Calculated properties

cubic Laves phase TaCo2 / GGA-PBEsol / magnetic moment: 0.20 μB/atom
rhombohedral FeCuSb2O6 (R3, #146), with the lattice vectors of FeCuBi2O6 / HSE06 / magnetic moment: 0.50 μB/atom
cubic iron chromium sulfide (Fd-3m, #227) / GGA-PBEsol / magnetic moment: 0.29 μB/atom [experimental value: saturation moment per atom 0.2686 μB (normal spinel, single crystal, 4.2 K, SQUID magnetometry)]
tetragonal Mo2FeGaN (P4/mmm, #123) / r²SCAN / magnetic moment: 0.30 μB/atom
tetragonal Co3Ni4 (I4/mmm, #139), at 6 GPa / r²SCAN / magnetic moment: 1.16 μB/atom
trigonal Hf3Co3Cu4 (P3m1, #156), with the lattice vectors of Ti3Co3Cu4 / r²SCAN / magnetic moment: 0.51 μB/atom
hexagonal Nb3MnSi2Sn2 (P-6m2, #187), with the lattice vectors of Nb3TiSi2Sn2 / HSE06 / magnetic moment: 0.35 μB/atom
FeCo9Pd2 (P3m1) / HSE06 / magnetic moment: 1.84 μB/atom